DFT results

Experiment gives LiPdGa2 (Fm-3m) a volume of 13.87 Å³/atom (diffraction).
Q: What does LDA give for LiPdGa₂ (Fm-3m)?
A: The volume is 14 Å³/atom.

When CsNaS (P4/nmm) at ambient pressure is measured, the volume is 30.43 Å³/atom (diffraction).
Task: estimate the PBEsol result for CsNaS (P4/nmm) (at 1.5 GPa).
Answer: volume 28 Å³/atom

In experiments on KN3 (I4/mcm), the volume is 16.62 Å³/atom (diffraction).
Q: What does SevenNet-l3i5 (machine-learned potential) give for KN₃ (R-3m)?
A: The volume is 21 Å³/atom.

Q: What does PET-OMat-S (machine-learned potential) give for NbW2CN2 (P-6m2)?
A: The volume is 11 Å³/atom.

Experimentally, AgSbTe2 (P4/mmm) has a volume of 27.91 Å³/atom (293 K, diffraction).
Task: estimate the rSCAN result for AgSbTe2 (R-3m).
Answer: volume 28 Å³/atom

Experimentally, CuBr (P63mc) has a volume of 23.77 Å³/atom (diffraction).
Task: estimate the PET-OMAD-S (machine-learned potential) result for CuBr (P6₃mc).
Answer: volume 22 Å³/atom

Q: What does PBE+D3(BJ) give for GaBNAs (P-6m2) (+0.5% biaxial strain in the (0001) plane)?
A: The volume is 16 Å³/atom.

When Ca2Sb (I4mm) is measured, the volume is 30.04 Å³/atom (diffraction).
Task: estimate the PBEsol result for Ca₂Sb (I4/mmm).
Answer: volume 31 Å³/atom

Experimentally, MgS (Fm-3m) at ambient pressure has a volume of 17.61 Å³/atom (diffraction).
Q: What does r²SCAN+D3(BJ) give for B1 MgS (at 15 GPa)?
A: The volume is 15 Å³/atom.

Experimentally, NiSi2 (Fm-3m) at ambient pressure has a volume of 13.17 Å³/atom (diffraction).
Task: estimate the GFN1-xTB (tight binding) result for NiSi₂ (Fm-3m) (at 6 GPa).
Answer: volume 14 Å³/atom

Q: What does LDA give for YGaN₂ (P3m1)?
A: The volume is 14 Å³/atom.

Measurements on VB2 (P6/mmm) find a volume of 7.82 Å³/atom (diffraction).
Task: estimate the PBE result for AlB2-type VB2 (P6/mmm).
Answer: volume 8 Å³/atom

Measurements on C (Fd-3m) at ambient pressure find a volume of 5.67 Å³/atom (303 K, diffraction).
Q: What does PET-OMAD-S (machine-learned potential) give for C (Fd-3m) (at 20 GPa)?
A: The volume is 5 Å³/atom.

In experiments on unstrained AlAs (F-43m), the volume is 22.67 Å³/atom (diffraction).
Task: estimate the r²SCAN+D3(BJ) result for AlAs (+1.5% biaxial strain in the (110) plane).
Answer: volume 23 Å³/atom

Q: What does r2SCAN give for Au5Pd (R32)?
A: The volume is 17 Å³/atom.

In experiments on unstrained BaAu2 (P6/mmm), the volume is 27.44 Å³/atom (diffraction).
Q: What does MACE-MPA-0 (machine-learned potential) give for BaAu₂ (P6/mmm) (-1% biaxial strain in the (10-10) plane)?
A: The volume is 29 Å³/atom.